First-principles data

Compound; Space group; Case; Functional; Remark; Volume [Å³ per atom]; observed
W4AlB; I422; -; PBEsol; -; 14; -
hexagonal ScGa2; P6/mmm, No. 191; -; HSE03; -; 18; ScGa2 (Imma): volume = 18.06 Å³/atom (diffraction)
tetragonal Ru2Al3; I4/mmm, No. 139; -; r²SCAN+D3(BJ); -; 13; -
monoclinic Ir2Rh2Cu; Cm, No. 8; at p = 10 GPa; r²SCAN; -; 13; -
tetragonal Au2InSn2Sb; P-4m2, No. 115; -; OFR2; -; 25; -
tetragonal Hf4N3; I4/mmm, No. 139; -; PET-MAD-S 1.6 (machine-learned potential); -; 13; -
B2 nickel monoaluminide; Pm-3m, No. 221; -; r²SCAN-L; -; 12; volume = 11.96 Å³/atom (diffraction)
Cs3PS3; R3m; +0.75% uniaxial strain along [1-100]; BLYP; doubtful: it relaxed to a cell whose proportions differ from the given one's by over 8%; 40; -